{"compound": "MnFe2Pt", "space_group": "Pmm2", "system": "-3% uniaxial strain along [010]", "method": "LDA", "magnetic moment per atom [Bohr magnetons per atom]": 2.20}
{"compound": "MnPtNi6", "space_group": "#225", "system": "-1.2% biaxial strain in the (111) plane", "method": "PBEsol", "magnetic moment per atom [Bohr magnetons per atom]": 0.92}
{"compound": "rhodochrosite (MnCO3)", "space_group": "R-3c", "system": "-1% biaxial strain in the (10-10) plane", "method": "SCAN", "magnetic moment per atom [Bohr magnetons per atom]": 0.00}
{"compound": "Na2Li2VO4", "space_group": "#63", "method": "PBE+U", "magnetic moment per atom [Bohr magnetons per atom]": 0.11}
{"compound": "MnNiGaSn", "space_group": "F-43m", "method": "PW91", "magnetic moment per atom [Bohr magnetons per atom]": 0.98}
{"compound": "TiCr2Ge6", "space_group": "C222", "system": "-4.5% biaxial strain in the (001) plane", "method": "PBEsol", "magnetic moment per atom [Bohr magnetons per atom]": 0.21}
{"compound": "PdCrO2", "space_group": "#12", "method": "AM05", "magnetic moment per atom [Bohr magnetons per atom]": 0.00}
{"compound": "V3MoO6", "space_group": "R3", "method": "r2SCAN", "remark": "doubtful", "magnetic moment per atom [Bohr magnetons per atom]": 0.30}
{"compound": "D022 VPt3", "space_group": "I4/mmm", "expt.": "saturation moment per atom 0.025 μB (4.2 K, high-field magnetization to 150 kOe)", "method": "PBEsol", "magnetic moment per atom [Bohr magnetons per atom]": 0.12}
{"compound": "Mn2PCl", "space_group": "#166", "method": "r2SCAN", "remark": "not the ground state", "magnetic moment per atom [Bohr magnetons per atom]": 1.63}
{"compound": "Ni20B6Sn3", "space_group": "#225", "method": "PBE", "magnetic moment per atom [Bohr magnetons per atom]": 0.00}
{"compound": "L12 Ni3Fe", "space_group": "#221", "system": "+2.4% biaxial strain in the (001) plane", "expt.": "unstrained Ni3Fe (Cu3Au type, Pm-3m): saturation moment per atom 1.2 μB (0 K, ordered state)", "method": "PBEsol", "magnetic moment per atom [Bohr magnetons per atom]": 1.18}